Calculated properties

We ran PBEsol on tetragonal RhZn₈Si₇Sb₁₆ (I-4, no. 82) and found that its ΔE_f is 0.07 eV per atom.

When tetragonal Ba₃In₂O₆ (I4/mmm, no. 139) is calculated with G0W0 with spin-orbit coupling, the computed VBM–CBM gap is 2.52 eV. In the lab, it shows a band gap of 2.8 eV (tetragonal, powder).

We ran r²SCAN+rVV10 on orthorhombic KGeON (Pca2₁, no. 29) and found that its ΔE_f is -1.22 eV per atom.

We ran r²SCAN+U on tetragonal Li₃UO₄ (I4/mmm, no. 139) and found that its highest magnetic moment on any atom is 0.84 μB, its spontaneous magnetization is 0.00 T and its ferromagnetic stabilization energy relative to the lowest competing magnetic order is -4 meV per magnetic atom.

When triclinic Li₁₂Fe₃Sn(HPO₄)₄(PO₄)₄ (P-1, no. 2) is calculated with r²SCAN+U (remark: the magnetic order is undecided), the highest magnetic moment on any atom is 3.52 μB, the spontaneous magnetization is 0.08 T and the ferromagnetic stabilization energy relative to the lowest competing magnetic order is 0.0 meV per magnetic atom.

We ran the study of adsorption in HSE06+D4 (starting from r²SCAN's structures) on the (100) face of cubic NiO (Fm-3m, no. 225) and found that its adsorption energy ΔE_H calculated with HSE06+D4 is 1.07 eV.

When Sn3S4 (C2/m) is calculated with HSE06+D3, the ΔE_f is -0.43 eV per atom.

We ran r2SCAN on the (103) face of orthorhombic ZrRhCu (Pnma, no. 62) and found that its E_vac − E_F is 3.92 eV.

We ran r2SCAN on orthorhombic LiCd₂InSe₄ (Pmn2₁, no. 31) and found that its atomic volume is 27.6 A^3/atom.

When orthorhombic PbVO(P₂O₇) (P2₁2₁2₁, no. 19) is calculated with r²SCAN+U, the total magnetic moment per atom is 0.00 μB per atom.

We ran r2SCAN on orthorhombic NaLuTi₂O₆ (Pmc2₁, no. 26) and found that its bulk modulus B_0 is 165 GPa.

We ran HSE06 on monoclinic Cu₂ZnSiSe₂S₂ (C2, no. 5) and found that its computed minimum direct band gap is 2.47 eV and its computed energy gap including spin-orbit interaction is 2.43 eV.

When V_Al⁰ in orthorhombic Ho₂Os₂Al (Immm, no. 71) (Al-rich regime) is calculated with r2SCAN, the formation energy is 2.85 eV.

When tetragonal CdBe₄Te₅ (I-4m2, no. 119) is calculated with derived from HSE06, and from the study of doping limits (r²SCAN+rVV10, against HSE06's band edges), the energy difference between the n-type and p-type doping limits is 2.33 eV.

We ran r2SCAN on LaMnCuP2 (I-4m2) and found that its atomic volume is 17.9 A^3/atom.

When Sc2Hf3Ge4 (Pnma) is calculated with r²SCAN+rVV10, the ΔE_f is -0.85 eV per atom.